DFT results

At the DFT (r2SCAN) level, the (110) surface plane of zinc-blende aluminum nitride (15.5 Å film) shows an electron affinity of 2.54 eV. Experiment gives AlN (P63mc) an electron affinity of 1.9 eV. According to DFT (PBE), the (11-20) surface plane of MoRu in P-6m2 (9.7 Å film) has a work function of 4.25 eV. According to MS2, a bromine atom occupying a chlorine lattice site in HCdOCl in P63mc (1 in 8) (remark: doubtful: it includes the strain energy of another functional's geometry) has a substitution energy of 0.39 eV. According to HSE06@PBE, Zn4HfSnO8 in F-43m has a calculated band gap of 2.89 eV. At the DFT (PBE) level, a nitrogen atom occupying an oxygen lattice site (site 3 of 4) in SrCaIr3O8 in R3m (1 in 16) (remark: doubtful: it includes the strain energy of another functional's geometry) shows a substitution energy of 2.80 eV. According to DFT (PBEsol), an arsenic atom occupying an oxygen lattice site (site 5 of 6) in TaNbO5 in P2/m (5% As) (remark: doubtful) has a net spin moment of the cell of 1.003 μB. According to DFT-LDA, a 2D form of GeBi2Se2Te2 in R3m (1 layer) has a formation energy of -0.18 eV per atom. At the hybrid DFT (HSE06) level, silicon in I-43m shows a calculated widest gap near the Fermi level of 1.923 eV and a calculated gap between filled and empty levels of 1.923 eV. Experiment gives Si (diamond cubic, Fd-3m) a band gap of 1.1 eV.